When H4SnNCl3 (R3) is calculated with r²SCAN+rVV10, the unit-cell parameter a is 7.287 Å, the cell parameter along the c axis is 11.25 Å, the density ρ is 2.341 g/cc and the mean nearest-neighbor separation is 1.606 Å.
When Ba2TlKBr6 (R3) is calculated with GGA-PBEsol, the strong-absorption onset (α = 10 μm⁻¹) is 4.307 eV, the reflectance at 589 nm is 10.18 %, the refractive index at 589 nm is 1.937, the k at 589 nm is 0.000, the refractive index at 193 nm is 1.660 and the k at 193 nm is 1.314.
When CO2 phase III (Cmce) (at 6 gigapascals) is calculated with r²SCAN+rVV10, the computed VBM–CBM gap is 6.97 eV.
When SnCdPb3S5 (R3m) is calculated with GGA-PBEsol, the E_f is -0.52 eV/atom.
When Sr4PSbICl (P-1) (P-1 site ordering) is calculated with CAM-B3LYP, the computed VBM–CBM gap is 4.99 eV.
We ran r²SCAN on TaHf5GeC3 (P3m1) and found that its mean atomic volume is 16.1 A^3/atom.
When Cu2Au3 (P-3m1) is calculated with HSEsol, the computed VBM–CBM gap is 0.00 eV.
When BiTi2As (R-3m) is calculated with SCAN+rVV10, the mean atomic volume is 19.7 A^3/atom.
We ran MS1 on IrLaSbO6 (P-31c) and found that its magnetic moment per atom is 0.11 μ_B/atom.
When Cd3Be3SeTe5 (P3m1) is calculated with r²SCAN, the effective mass of electrons is 0.18 mₑ.
When CF3I (Cmce) is calculated with r²SCAN+rVV10, the harmonic mean of the directional hole effective masses is 1.699 mₑ.
When Al8Rh5Ir (P2/m) (+1.5% isotropic strain within the (001) plane) is calculated with PET-OMat-S (machine-learned potential), the strain energy is 5.211 meV atom⁻¹ and the ⟨σ∥⟩ (tension positive) is 3.633 GPa.
When Ag2AlGaO4 (R-3m) is calculated with GAM, the polycrystalline shear modulus in the Voigt-Reuss-Hill approximation is 47.69 GPa, the Young's modulus (Voigt–Reuss–Hill average) is 127.1 GPa, the elastic stiffness c11 is 222.6 GPa, the elastic stiffness c12 is 77.01 GPa and the elastic stiffness c13 is 48.01 GPa.
When Sc3PbO (Pm-3m) is calculated with HSE, the E_f is -1.39 eV/atom.
When AuMo4 (Fmmm) is calculated with r²SCAN, the E_f is 0.13 eV/atom.
We ran rVV10 on C20H16Cl4Cu4As4 (P-1) and found that its wavenumber of the lowest-lying optical phonon at the Brillouin zone centre (negative if imaginary) is 27.65 1/cm.
We ran GGA-PBEsol on Cu4AgTa (F-43m) and found that its mean atomic volume is 13.0 A^3/atom.
As measured, unstrained ZnS (phase not stated) has a hole mass of 0.57 m_e (average weighted mass). When 4H-ZnS (shear strain of +1.8% between the [0001] and [1-100] directions) is calculated with r²SCAN, the harmonic mean of the directional hole effective masses is 0.441 mₑ, the strain energy is 0.616 meV atom⁻¹ and the τ is 0.561 GPa.
When pyrochlore Sc2Ge2O7 is calculated with MACE-MPA-0 (machine-learned potential), the E_f is -2.68 eV/atom.
When MnCu2Ga (F-43m) is calculated with GGA-PBEsol (remark: without LO-TO splitting), the highest phonon wavenumber at q = 0 (without LO–TO splitting) is 247 1/cm.
Experiment gives SiC (P63mc) a volume of 10.36 Å³/atom (6-layer polytype, diffraction). When moissanite-6H (SiC) is calculated with GFN1-xTB (tight binding), the mean atomic volume is 11.3 A^3/atom.
We ran SCAN0 on B3P2As (Pmm2) (at 16 gigapascals) and found that its computed VBM–CBM gap is 2.57 eV.
When CsAs4N3O6 (P6/mmm) is calculated with GGA-PBEsol, the computed smallest direct gap is 3.268 eV.
Measurements on Fe3Ge (Ni3Sn type, P63/mmc) find a saturation moment per atom of 1.43 μB. When D019 Fe3Ge (P63/mmc) (spins up-up-down-down) is calculated with r²SCAN, the magnetic moment per atom is 0.00 μ_B/atom.
We ran SevenNet-0 (machine-learned potential) on W7Ta (C2/m) (under uniaxial strain of +1.6% in the [100] direction) and found that its mean atomic volume is 16.5 A^3/atom.
When NaSr4Ta3O12 (Im-3m) is calculated with MACE-MPA-0 (machine-learned potential), the E_f is -3.02 eV/atom.
When In4AuCoSr2 (Amm2) is calculated with r²SCAN, the E_f is -0.39 eV/atom.
When InNb3 (P4/mmm) is calculated with GGA-PBEsol (remark: doubtful), the average electron speed at the Fermi level is 3.230 10⁵ m/s.
We ran revPBE0 on Ca3AsClBr2 (P4/mmm) and found that its computed smallest direct gap is 3.346 eV.
When Sc2BiS (R-3m) is calculated with SevenNet-l3i5 (machine-learned potential), the E_f is -1.33 eV/atom.
When Mg8SSe7 (P3m1) (-1.5% biaxial strain in the (0001) plane) is calculated with PET-OMat-S (machine-learned potential), the mean atomic volume is 26.0 A^3/atom.
We ran r²SCAN on RuPN (Cm) and found that its DOS within ~0.4 eV of EF is 0.247 states/eV per atom and its energy relative to the ordered Pmn21 structure is 57.99 meV atom⁻¹.